## Hf3S5Te in P31m, 2D slab, 4-layer-thick film
r²SCAN+D3(BJ) results
calculated smallest direct gap: 1.541 eV

## Ba4CaTe5, (11-20) surface slab, thickness ≈ 10 Å, indexed as {110} in the underlying cubic cell, Sr substituted for the outermost Ba
HSE06 results
calculated smallest direct gap: 2.475 eV

## BiSe2 (bismuth diselenide) in C2/m
HSEsol+SOC results
calculated smallest direct gap: 0.870 eV

## K2Na2ThO4 in C2/m
HSE06 results
calculated smallest direct gap: 3.323 eV

## CdZnSSe in Pmn2_1, (100) slab, 4.0 Å thick film
HSE06 results
calculated smallest direct gap: 3.502 eV
lab value: Cd0.5Zn0.5S0.5Se0.5 (wurtzite, P63mc): band gap = 2.45 eV (film, 300 K, optical transmission)

## Ba2SbSnP in P2_1/m, (100) slab, 22.1 Å thick film
LDA results
remark: doubtful: the gap is so narrow that the bands may be crossed or inverted
calculated smallest direct gap: 0.130 eV

## cubic boron arsenide, (110) slab, 16.9 Å thick film
HSE06@PBE results
calculated smallest direct gap: 2.294 eV
lab value: bulk BAs (zinc blende, F-43m): smallest direct gap = 4.12 eV (300 K, spectroscopic ellipsometry)

## Pb3Sn2Se2Te3 in C2/m, (100) slab, 6.4 Å thick film
SCAN+rVV10 results
calculated smallest direct gap: 0.316 eV

## In3Ga2PAs4 in Cm, (010) surface, 4.2 Å film
HSE06 results
calculated smallest direct gap: 2.426 eV

## Ca5S4Se in C2/m, (110) surface, 7.6 Å film
HSE06 results
calculated smallest direct gap: 2.988 eV

## Cu2CdGeSSe3 in Cm, (010) slab, 8.0 Å thick film
HSE06 results
calculated smallest direct gap: 1.974 eV

## Pb3SSe2 in P2_1/m, (010) slab, 4.3 Å thick film
PBEsol results
calculated smallest direct gap: 1.736 eV

## AlSiP3 in Pnma, (001) slab, 12.1 Å thick film
LDA results
calculated smallest direct gap: 0.612 eV

## imiterite (Ag2HgS2)
PBEsol results
calculated smallest direct gap: 0.502 eV

## MgCd2SSe2 in Imm2, (010) slab, 12.6 Å thick film
HSE06 results
calculated smallest direct gap: 2.587 eV

## Al5As3Sb2 in Cm, (010) slab, 4.2 Å thick film
HSE06 results
calculated smallest direct gap: 2.485 eV

## Na2SrO2 in P-3m1
HSE06 results
calculated smallest direct gap: 4.261 eV

## pyrite-type GeN2
HSE06 results
calculated smallest direct gap: 4.427 eV

## Li2Ba2SbBi in P-6m2, (11-20) slab, 9.8 Å thick film
HSE06 results
calculated smallest direct gap: 1.122 eV

## MgPb3SnS5 in R3m
HSEsol results
calculated smallest direct gap: 0.686 eV

## NaHgPS4 in I-4, (100) slab, 6.3 Å thick film
HISS results
calculated smallest direct gap: 3.881 eV

## Cs2PdTe2 in Immm, (100) surface, 4.1 Å film
HSE06 results
calculated smallest direct gap: 1.254 eV

## Li2O (lithium oxide) in Fm-3m, (311) slab, 18.0 Å thick film
HSE06 results
calculated smallest direct gap: 4.209 eV

## antifluorite lithium sulfide, (110) slab, 12.0 Å thick film
vdW-DF results
calculated smallest direct gap: 3.783 eV